First-principles data

C6Mo3TiV2 (#156) / DFT (PBEsol) / elastic stiffness constant C33 528.9 GPa / elastic stiffness constant C44 208.3 GPa / Poisson's ratio νH in the Hill approximation 0.270 / speed of sound (longitudinal, polycrystalline) 8.833 km/s / speed of sound (shear waves, polycrystal) 4.956 km/s / Debye characteristic temperature from elastic data 771.6 K
MoP (molybdenum phosphide) (#187) / DFT (PBEsol) / elastic stiffness constant C33 517.2 GPa / elastic stiffness constant C44 183.4 GPa / Poisson's ratio νH in the Hill approximation 0.247 / speed of sound (longitudinal, polycrystalline) 7.608 km/s / speed of sound (shear waves, polycrystal) 4.411 km/s / Debye characteristic temperature from elastic data 602.5 K [lab value: Debye temperature = 573 K (hexagonal WC-type, single crystal, calorimetric, specific heat)]
Au2NbZr5 (#115) / hybrid DFT (HSE06) / elastic stiffness constant C33 276.7 GPa / elastic stiffness constant C44 61.37 GPa / Poisson's ratio νH in the Hill approximation 0.273 / speed of sound (longitudinal, polycrystalline) 4.914 km/s / speed of sound (shear waves, polycrystal) 2.748 km/s / Debye characteristic temperature from elastic data 334.4 K
C4N2Ta3Ti3 (#99) / DFT (PBEsol) / elastic stiffness constant C33 696.3 GPa / elastic stiffness constant C44 170.3 GPa / Poisson's ratio νH in the Hill approximation 0.228 / speed of sound (longitudinal, polycrystalline) 7.608 km/s / speed of sound (shear waves, polycrystal) 4.517 km/s / Debye characteristic temperature from elastic data 684.7 K
AuCoSn4 (#123) / hybrid DFT (HSE06) / elastic stiffness constant C33 120.9 GPa / elastic stiffness constant C44 16.14 GPa / Poisson's ratio νH in the Hill approximation 0.378 / speed of sound (longitudinal, polycrystalline) 3.566 km/s / speed of sound (shear waves, polycrystal) 1.581 km/s / Debye characteristic temperature from elastic data 189.7 K
O8Sb2ScY (#119) / HISS / elastic stiffness constant C33 303.2 GPa / elastic stiffness constant C44 60.01 GPa / Γ-point frequency of the computational cell's topmost phonon branch 907.6 cm⁻¹ / Poisson's ratio νH in the Hill approximation 0.336 / speed of sound (longitudinal, polycrystalline) 6.585 km/s / speed of sound (shear waves, polycrystal) 3.277 km/s
Ba2Pb2RhRu (#115) / DFT (PBEsol) / elastic stiffness constant C33 42.02 GPa / elastic stiffness constant C44 9.30 GPa / Poisson's ratio νH in the Hill approximation 0.292 / speed of sound (longitudinal, polycrystalline) 2.706 km/s / speed of sound (shear waves, polycrystal) 1.468 km/s / Debye characteristic temperature from elastic data 159.3 K
Ge2Ni2PdW (#99) / hybrid DFT (HSE06) / elastic stiffness constant C33 314.7 GPa / elastic stiffness constant C44 62.72 GPa / Poisson's ratio νH in the Hill approximation 0.357 / speed of sound (longitudinal, polycrystalline) 5.070 km/s / speed of sound (shear waves, polycrystal) 2.393 km/s / Debye characteristic temperature from elastic data 337.0 K
C2N3Nb4V (#187) / DFT (PBEsol) / elastic stiffness constant C33 795.6 GPa / elastic stiffness constant C44 143.1 GPa / Poisson's ratio νH in the Hill approximation 0.262 / speed of sound (longitudinal, polycrystalline) 8.472 km/s / speed of sound (shear waves, polycrystal) 4.814 km/s / Debye characteristic temperature from elastic data 728.3 K
Al9Pt2Sr (#191) / DFT (PBEsol) / elastic stiffness constant C33 122.0 GPa / elastic stiffness constant C44 45.86 GPa / Poisson's ratio νH in the Hill approximation 0.295 / speed of sound (longitudinal, polycrystalline) 5.199 km/s / speed of sound (shear waves, polycrystal) 2.804 km/s / Debye characteristic temperature from elastic data 349.0 K
GaAl4As4Bi (I-4m2) / DFT (PBEsol) / elastic stiffness constant C33 96.03 GPa / elastic stiffness constant C44 43.66 GPa / Poisson's ratio νH in the Hill approximation 0.269 / speed of sound (longitudinal, polycrystalline) 4.886 km/s / speed of sound (shear waves, polycrystal) 2.745 km/s / Debye characteristic temperature from elastic data 313.2 K
Al4Ge2LaPt (#166) / DFT (PBEsol) / elastic stiffness constant C33 159.4 GPa / elastic stiffness constant C44 46.82 GPa / Poisson's ratio νH in the Hill approximation 0.273 / speed of sound (longitudinal, polycrystalline) 5.107 km/s / speed of sound (shear waves, polycrystal) 2.854 km/s / Debye characteristic temperature from elastic data 347.7 K
GeSiS4 (I-4) / DFT (PBEsol) / elastic stiffness constant C33 44.15 GPa / elastic stiffness constant C44 28.75 GPa / Poisson's ratio νH in the Hill approximation 0.218 / speed of sound (longitudinal, polycrystalline) 4.057 km/s / speed of sound (shear waves, polycrystal) 2.436 km/s / Debye characteristic temperature from elastic data 284.1 K
CuRh2Si2 (#127) / DFT (PBEsol) / elastic stiffness constant C33 402.8 GPa / elastic stiffness constant C44 72.31 GPa / Poisson's ratio νH in the Hill approximation 0.359 / speed of sound (longitudinal, polycrystalline) 6.082 km/s / speed of sound (shear waves, polycrystal) 2.853 km/s / Debye characteristic temperature from elastic data 407.1 K
AuBa2CuO4 (#123) / hybrid DFT (HSE06) / elastic stiffness constant C33 122.8 GPa / elastic stiffness constant C44 20.42 GPa / maximum spin magnetic moment on a single atom 0.605 μ_B / Poisson's ratio νH in the Hill approximation 0.217 / speed of sound (longitudinal, polycrystalline) 3.308 km/s / speed of sound (shear waves, polycrystal) 1.990 km/s
AlCaLu2O (#123) / hybrid DFT (HSE06) / elastic stiffness constant C33 134.6 GPa / elastic stiffness constant C44 58.36 GPa / Poisson's ratio νH in the Hill approximation 0.203 / speed of sound (longitudinal, polycrystalline) 4.609 km/s / speed of sound (shear waves, polycrystal) 2.812 km/s / Debye characteristic temperature from elastic data 338.6 K
AlN3Sc2 (#164) / DFT (PBEsol) / elastic stiffness constant C33 482.8 GPa / elastic stiffness constant C44 146.5 GPa / Poisson's ratio νH in the Hill approximation 0.217 / speed of sound (longitudinal, polycrystalline) 10.05 km/s / speed of sound (shear waves, polycrystal) 6.042 km/s / Debye characteristic temperature from elastic data 916.4 K
F6RhY (#148) / DFT (r2SCAN) / elastic stiffness constant C33 63.75 GPa / elastic stiffness constant C44 37.63 GPa / Poisson's ratio νH in the Hill approximation 0.087 / speed of sound (longitudinal, polycrystalline) 3.177 km/s / speed of sound (shear waves, polycrystal) 2.137 km/s / Debye characteristic temperature from elastic data 283.9 K
CaPt2Zn3 (#191) / DFT (PBEsol) / elastic stiffness constant C33 251.4 GPa / elastic stiffness constant C44 49.86 GPa / direction-averaged Drude plasma frequency 6.212 eV / basal-plane Drude plasma energy ħω_p 4.883 eV / Drude plasma frequency for light polarized along c 8.250 eV / (ρλ)_avg over directions 11.46 10⁻¹⁶ Ω m²
Ba2GeO6Zr (#123) / DFT (PBEsol) / elastic stiffness constant C33 312.0 GPa / elastic stiffness constant C44 106.4 GPa / Poisson's ratio νH in the Hill approximation 0.233 / speed of sound (longitudinal, polycrystalline) 6.761 km/s / speed of sound (shear waves, polycrystal) 3.989 km/s / Debye characteristic temperature from elastic data 555.1 K
AlHfNi6 (#187) / hybrid DFT (HSE06) / elastic stiffness constant C33 334.3 GPa / elastic stiffness constant C44 56.59 GPa / Poisson's ratio νH in the Hill approximation 0.335 / speed of sound (longitudinal, polycrystalline) 5.412 km/s / speed of sound (shear waves, polycrystal) 2.698 km/s / Debye characteristic temperature from elastic data 395.2 K
La2Ag2SiAl (P3m1) / DFT (PBEsol) / elastic stiffness constant C33 70.68 GPa / elastic stiffness constant C44 35.19 GPa / direction-averaged Drude plasma frequency 2.711 eV / basal-plane Drude plasma energy ħω_p 3.018 eV / Drude plasma frequency for light polarized along c 1.956 eV / (ρλ)_avg over directions 20.66 10⁻¹⁶ Ω m²
CoNiGeSi3 (R3m) / DFT (PBEsol) / elastic stiffness constant C33 258.9 GPa / elastic stiffness constant C44 59.22 GPa / Poisson's ratio νH in the Hill approximation 0.318 / speed of sound (longitudinal, polycrystalline) 6.561 km/s / speed of sound (shear waves, polycrystal) 3.387 km/s / Debye characteristic temperature from elastic data 477.8 K
AlPSe4 (#82) / DFT (PBEsol) / elastic stiffness constant C33 35.17 GPa / elastic stiffness constant C44 23.49 GPa / Poisson's ratio νH in the Hill approximation 0.234 / speed of sound (longitudinal, polycrystalline) 3.133 km/s / speed of sound (shear waves, polycrystal) 1.847 km/s / Debye characteristic temperature from elastic data 207.2 K
Hf2NbS3Te3 (#156) / rVV10 / elastic stiffness constant C33 46.53 GPa / elastic stiffness constant C44 11.87 GPa / Poisson's ratio νH in the Hill approximation 0.243
Ni5V (#189) / DFT (PBEsol) / elastic stiffness constant C33 432.1 GPa / elastic stiffness constant C44 74.29 GPa / Poisson's ratio νH in the Hill approximation 0.332 / speed of sound (longitudinal, polycrystalline) 6.341 km/s / speed of sound (shear waves, polycrystal) 3.178 km/s / Debye characteristic temperature from elastic data 482.9 K
Ag2Al3CuW2 (#99) / DFT (PBEsol) / elastic stiffness constant C33 235.7 GPa / elastic stiffness constant C44 72.38 GPa / Poisson's ratio νH in the Hill approximation 0.340
CaGePt2Ti (#119) / HISS / elastic stiffness constant C33 196.2 GPa / elastic stiffness constant C44 34.47 GPa / Poisson's ratio νH in the Hill approximation 0.417 / speed of sound (longitudinal, polycrystalline) 4.050 km/s / speed of sound (shear waves, polycrystal) 1.531 km/s / Debye characteristic temperature from elastic data 194.6 K
AuC2CuV4 (#187) / DFT (PBEsol) / elastic stiffness constant C33 309.4 GPa / elastic stiffness constant C44 69.26 GPa / Poisson's ratio νH in the Hill approximation 0.310 / speed of sound (longitudinal, polycrystalline) 6.053 km/s / speed of sound (shear waves, polycrystal) 3.174 km/s / Debye characteristic temperature from elastic data 466.5 K
Al4GaPt (#123) / DFT (PBEsol) / elastic stiffness constant C33 140.1 GPa / elastic stiffness constant C44 65.25 GPa / direction-averaged Drude plasma frequency 5.407 eV / basal-plane Drude plasma energy ħω_p 5.628 eV / Drude plasma frequency for light polarized along c 4.934 eV / (ρλ)_avg over directions 15.31 10⁻¹⁶ Ω m²
GeK2MgSe4 (#121) / DFT (PBEsol) / elastic stiffness constant C33 72.87 GPa / elastic stiffness constant C44 10.49 GPa / Poisson's ratio νH in the Hill approximation 0.263 / speed of sound (longitudinal, polycrystalline) 3.293 km/s / speed of sound (shear waves, polycrystal) 1.867 km/s / Debye characteristic temperature from elastic data 208.1 K
CsRbH2I4 (I422) / vdW-DF3-opt2 / elastic stiffness constant C33 11.77 GPa / elastic stiffness constant C44 3.02 GPa / Poisson's ratio νH in the Hill approximation 0.325 / speed of sound (longitudinal, polycrystalline) 2.054 km/s / speed of sound (shear waves, polycrystal) 1.046 km/s / Debye characteristic temperature from elastic data 103.3 K